First-principles data

orthorhombic ZnBeF$_{4}$ [Cmcm] by r2SCAN meta-GGA → average volume per atom 11 Å3/atom
RbCu10MnSb4S12Cl [Fmm2] by HSE06 hybrid DFT → average volume per atom 21 Å3/atom
monoclinic RaBaWO$_{5}$ [C2/m] by r2SCAN meta-GGA → average volume per atom 20 Å3/atom
tetragonal GaAsO$_{4}$ [P-42$_{1}$m] by r2SCAN meta-GGA → average volume per atom 9 Å3/atom [experiment: GaAsO4 (P3121): volume 13.63 Å³/atom (293 K, diffraction)]
Sc2Te3 [Immm] by r2SCAN+rVV10 → average volume per atom 30 Å3/atom [experiment: Sc2Te3 (Fddd): volume 29.41 Å³/atom (298 K, diffraction)]
hcp Co by r2SCAN meta-GGA → average volume per atom 11 Å3/atom [experiment: volume 11.08 Å³/atom (diffraction)]
orthorhombic BeAl$_{4}$P$_{4}$Se [Pmn2$_{1}$] by r2SCAN meta-GGA → average volume per atom 20 Å3/atom
trigonal NiCu$_{2}$In$_{5}$Sn [P3m1] by r2SCAN meta-GGA → average volume per atom 20 Å3/atom
tetragonal ordered Mg$_{0.25}$Hg$_{0.75}$S [I-42m] by r2SCAN+rVV10 → average volume per atom 25 Å3/atom
NaHfS2 [P63/mmc] by r2SCAN meta-GGA → average volume per atom 20 Å3/atom
monoclinic SrCaU$_{2}$O$_{8}$ [P2$_{1}$/m] by r2SCAN meta-GGA → average volume per atom 13 Å3/atom
monoclinic MoIrPt$_{2}$ [C2/m] by r2SCAN meta-GGA → average volume per atom 15 Å3/atom